Computed values

zinc-blende ZnSe (F-43m) / LDA / mean atomic volume 21.7 Å³/atom; vs experiment: volume = 22.55 Å³/atom (diffraction)
Ba₄As (Pm-3m) / SevenNet-0 (machine-learned potential) / mean atomic volume 56.1 Å³/atom
LaCu₂InO₄ (P-3m1) / PBEsol / mean atomic volume 15.9 Å³/atom
InAl₃P₄ (P3m1) / PET-OMat-S (machine-learned potential) / mean atomic volume 22.2 Å³/atom
ScIrCo₄ (F-43m) / r2SCAN / mean atomic volume 12.7 Å³/atom
GaB2N2P (I-4m2) / r2SCAN / mean atomic volume 9.6 Å³/atom
MgYAg₂ (Fm-3m) / vdW-DF-cx / mean atomic volume 20.7 Å³/atom
xenotime-type LuPO₄ / PBEsol+D3(BJ) / mean atomic volume 11.3 Å³/atom; vs experiment: volume = 11.45 Å³/atom (diffraction)
Mg₂PdO₄ (Cmmm) / r2SCAN / mean atomic volume 10.8 Å³/atom
CaRu2GeAs (I4mm), +0.5% biaxial strain in the (100) plane / r2SCAN+SOC / mean atomic volume 18.1 Å³/atom
Cs2TaOBrF4 (I4mm) / SevenNet-l3i5 (machine-learned potential) / mean atomic volume 28.5 Å³/atom
Si4GeSn3 (P2) / HSE06 / mean atomic volume 25.4 Å³/atom
LaYPt2 (Amm2) / SevenNet-0 (machine-learned potential) / mean atomic volume 24.0 Å³/atom
TiS₂ (P6₃mc) / HSE06+D3(BJ) / mean atomic volume 18.2 Å³/atom; vs experiment: TiS2 (C2/m): volume = 39.12 Å³/atom (diffraction)
PtSnS4 (C2/m) / LDA / mean atomic volume 19.7 Å³/atom
Cs₂NaAsBr₆ (Fm-3m) / r2SCAN-L / mean atomic volume 33.8 Å³/atom
SrZnB2O5 (C2) / SevenNet-0+D3(BJ) (machine-learned potential) / mean atomic volume 11.9 Å³/atom
SiGeO₄ (Cm) / r2SCAN / mean atomic volume 16.4 Å³/atom
Be4Se3O (P-43m) / mBEEF / mean atomic volume 14.0 Å³/atom
Al₄P₂AsSb (R3m), -1.5% biaxial strain in the (0001) plane / r2SCAN+D3(BJ) / mean atomic volume 22.3 Å³/atom
brownmillerite Ba₂In₂O₅, -1.2% uniaxial strain along [100] / r2SCAN / mean atomic volume 17.0 Å³/atom; vs experiment: unstrained Ba2In2O5 (Ima2): volume = 16.97 Å³/atom (diffraction)
TiIrGe (P-6m2), -1.5% uniaxial strain along [0001] / r2SCAN / mean atomic volume 14.8 Å³/atom
Ta2Ti2GeSi (P4mm) / r2SCAN / mean atomic volume 15.8 Å³/atom
SiSn (P6₃mc), -1% biaxial strain in the (0001) plane / LDA / mean atomic volume 26.3 Å³/atom
C₄N₆ (Cmce), at 4 GPa / rVV10 / mean atomic volume 11.3 Å³/atom; vs experiment: C4N6 (Cmce) at ambient pressure: volume = 14.21 Å³/atom (150 K, diffraction)
HfPt₃S₆Se₂ (P3m1) / HSE06+D3(BJ) / mean atomic volume 18.8 Å³/atom
isokite (CaMgPO₄F) / r2SCAN / mean atomic volume 11.4 Å³/atom
SrMg₄InPd₂ (Immm) / r2SCAN / mean atomic volume 22.9 Å³/atom
Y₂AgGe (Amm2) / HSE03 / mean atomic volume 24.3 Å³/atom
wurtzite-kesterite Ag₂ZnSnS₄ / PET-OMat-S (machine-learned potential) / mean atomic volume 23.6 Å³/atom
Ba₂Zn₄AlGaCd₂ (Amm2) / HSE06 / mean atomic volume 24.4 Å³/atom
BaSn₃Pd (I4mm) / PET-OMat-S (machine-learned potential) / mean atomic volume 28.0 Å³/atom